Computed values

CsHTe (P21/m) by PBEsol+D4 → directionally averaged hole effective mass (harmonic mean) 0.610 m₀
Ba2TeSe (P4/mmm) by LDA → average volume per atom 32.4 A^3/atom
FePt2Pd intermetallic (Pmmm), at the lattice parameters of FePt2Ni by PBEsol+DMFT → highest long-lived on-site d-electron moment in the paramagnetic (PM) phase 2.446 μB, maximum instantaneous local moment of a d shell 2.728 μB
Mg4Au3Ge (R-3m) by rMS-RPBEl → formation energy from the elements -0.51 eV per atom
strontium chloride SrCl2 (Pnnm) by PBE0 → calculated energy band gap 7.43 eV [measured: SrCl2 (Fm-3m): band gap 7.5 eV (Cl K and L2)]
Si3Ge5 (R3m) by MACE-MPA-0 (machine-learned potential) → average volume per atom 22.2 A^3/atom
yttrium iridium telluride Y4IrTe3 (Cmmm) by GGA-PBEsol → average volume per atom 27.4 A^3/atom
indium sulfide InS (I4/mmm), at p = 1 GPa by PET-OMat-S (machine-learned potential) → average volume per atom 22.5 A^3/atom [measured: InS (Pnnm) at ambient pressure: volume 23.29 Å³/atom (diffraction)]
Mg4La2AuAg (Amm2), +3.6% biaxial strain in the (010) plane by HSE → D(E) averaged from about 0.4 eV below to about 0.4 eV above EF 0.555 states/eV per atom
ReB2 (P63/mmc) by GGA-PBEsol → D(E) averaged from about 0.4 eV below to about 0.4 eV above EF 0.362 states/eV per atom
Nb2Se (P4/nmm) by r2SCAN+D3(BJ) → formation energy from the elements -0.63 eV per atom
C4Cl6 (R-3m), at p = 4.5 GPa by r2SCAN+D3(BJ) → average volume per atom 17.8 A^3/atom